{"formula": "ordered Al0.25In0.75N", "sg": "#156", "xc": "RPBE", "remark": "doubtful: it includes the strain energy of another functional's geometry", "formation energy [eV per atom]": -0.05}
{"formula": "Ta2NbSi6", "sg": "C222", "xc": "MACE-MPA-0 (machine-learned potential)", "bulk modulus [GPa]": 247}
{"formula": "PtCoCu4Ni2", "sg": "P4/mmm", "xc": "revPBE", "remark": "doubtful: it includes the strain energy of another functional's geometry", "energy of mixing from PtCoNi6 and PtCoCu6 in the P4/mmm structure [meV/atom]": 47.49}
{"formula": "ZrTiO4", "sg": "P21/m", "case": "(010) surface, 5.8 Å film", "xc": "r2SCAN meta-GGA", "surface energy [J/m²]": 0.44}
{"formula": "orthorhombic TiNiSi", "sg": "Pnma", "case": "(010) surface, 3.6 Å film", "xc": "DFT (PBEsol)", "mean distance to the nearest neighbour [Å]": 2.328, "distance between the film's outermost nuclei [Å]": 2.186, "shortest distance between two atoms [Å]": 2.320}
{"formula": "La2Ni4Si3Ge", "sg": "Amm2", "xc": "revPBE", "remark": "doubtful: it includes the strain energy of another functional's geometry", "formation energy [eV per atom]": -0.71}
{"formula": "S2Se2TiW", "sg": "#8", "case": "two-dimensional structure, 2-layer stack", "xc": "PBE+D3(BJ)", "mean distance to the nearest neighbour [Å]": 2.448, "height between the outermost atoms [Å]": 9.366, "mean spacing of the layers [Å]": 6.082}
{"formula": "ordered Zn0.25Cd0.75Te0.75Se0.25", "sg": "#160", "xc": "DFT (PBEsol)", "formation energy [eV per atom]": -0.30}
{"formula": "ordered Cd0.5Zn0.5Cl2", "sg": "#10", "case": "two-dimensional structure, 1-layer", "xc": "PBE0@PBE", "computed smallest direct gap [eV]": 6.225}
{"formula": "alumina (11-20) surface", "sg": "#160", "case": "film thickness 7.5 Å", "xc": "DFT (PBEsol)", "surface energy [J/m²]": 1.67, "experimental value": "Al2O3 (phase not stated): mean surface energy 0.905 J/m² (polycrystal)"}
{"formula": "dhcp copper (0001) surface", "case": "film thickness 14.7 Å", "xc": "MS2", "work function [eV]": 4.87, "experimental value": "Cu (phase not stated): work function 4.59 eV (one particular crystal face)"}
{"formula": "B2 NiAl", "sg": "Pm-3m", "case": "(110) surface, 16.2 Å film", "xc": "DFT-LDA", "density of states within about 0.2 eV of the Fermi level [states/eV per atom]": 0.433}
{"formula": "fluorite-type lutetium dihydride", "case": "neutral interstitial C atom (C_{i}), 24-atom simulation cell, H-rich chemical potentials", "xc": "DFT-LDA", "remark": "doubtful: it includes the strain energy of another functional's geometry", "formation energy [eV]": 1.35}
{"formula": "Ta3NbSe8", "sg": "P-6m2", "xc": "DFT-LDA", "density of states within about 0.4 eV of the Fermi level [states/eV per atom]": 0.551}
{"formula": "HgS", "sg": "P63mc", "xc": "DFT-LDA", "remark": "doubtful: it includes the strain energy of another functional's geometry", "formation energy [eV per atom]": -0.29, "experimental value": "HgS (phase not stated): formation enthalpy -58.2 kJ/mol (298 K)"}
{"formula": "Ga2Al2N3P", "sg": "P3m1", "case": "S substituting for P, 1 in 4", "xc": "PET-OMat-S (machine-learned potential)", "substitution energy [eV]": -0.95}
{"formula": "CdMg2O6Zn3", "sg": "#146", "case": "neutral Zn vacancy (V_{Zn}), vs. pure elements, 24 atoms/cell", "xc": "DFT (PBEsol)", "formation energy [eV]": 5.63}
{"formula": "HfZrS4", "sg": "P21/m", "case": "sheet, 1 layer", "xc": "PBE+D3(BJ)", "electron affinity [eV]": 5.24}
{"formula": "beta-germanium nitride", "sg": "#176", "xc": "DFT-LDA", "computed band gap [eV]": 2.09}
{"formula": "ordered Zr0.5Ti0.5Si2", "sg": "#22", "case": "As replacing Si (As_{Si}) (next to 9 Si, 2 Ti and 3 Zr), x_As = 25%", "xc": "r2SCAN meta-GGA", "density of states within about 0.4 eV of the Fermi level [states/eV per atom]": 0.307}
{"formula": "MoSSe", "sg": "#62", "case": "neutral Se-on-S antisite (Se_{S}), calculated in a cell of 24 atoms", "xc": "r²SCAN+D3(BJ)-ATM", "computed widest gap near the Fermi level [eV]": 0.992, "computed gap between filled and empty levels [eV]": 0.992, "experimental value": "MoSSe (Janus 1H monolayer, P3m1): optical gap 1.75 eV (monolayer, 77 K, photoluminescence)"}
{"formula": "IrPt", "sg": "#123", "xc": "DFT (PBEsol)", "density of states within about 0.4 eV of the Fermi level [states/eV per atom]": 1.373}
{"formula": "Cd6S7Zn", "sg": "#1", "case": "neutral Cd vacancy (V_{Cd}) (site 4 of 6), calculated in a cell of 28 atoms", "xc": "r2SCAN meta-GGA", "computed widest gap near the Fermi level [eV]": 1.829, "computed gap between filled and empty levels [eV]": 0.000}
{"formula": "Cu4LaNi", "sg": "#65", "xc": "DFT-LDA", "volume [Å³ per atom]": 14.5}
{"formula": "BiLa2O2", "sg": "#139", "case": "Sb replacing Bi (Sb_{Bi}), 1/5 substitution", "xc": "r2SCAN meta-GGA", "substitution energy [eV]": -0.13}
{"formula": "O6Ti3Y", "sg": "#146", "xc": "DFT (PBE)", "volume [Å³ per atom]": 11.6}
{"formula": "ordered ZrSi0.5Ge0.5", "sg": "#11", "xc": "PBE+rVV10L", "density of states within about 0.4 eV of the Fermi level [states/eV per atom]": 0.329}
{"formula": "CaMg3H8", "sg": "Immm", "case": "neutral Mg vacancy (site 1 of 2), 24-atom cell, from the pure elements", "xc": "DFT (PBEsol)", "formation energy [eV]": 4.85}
{"formula": "V2RuIrO8", "sg": "P2/m", "xc": "BLYP", "net magnetic moment [μB per atom]": 0.09}
{"formula": "cubic CsO4Cl", "sg": "F-43m", "case": "(001) surface, 8.1 Å film", "xc": "PBE0@PBE", "computed band gap [eV]": 8.09}
{"formula": "ordered In0.2Ga0.2Al0.6As (11-20) surface", "sg": "#160", "case": "film thickness 6.2 Å", "xc": "HSE06 hybrid DFT", "computed band gap [eV]": 0.93}
{"formula": "NiAs-type CuSn (10-10) surface", "sg": "#194", "case": "film thickness 14.3 Å", "xc": "DFT (PBEsol)", "density of states within about 0.2 eV of the Fermi level [states/eV per atom]": 0.460}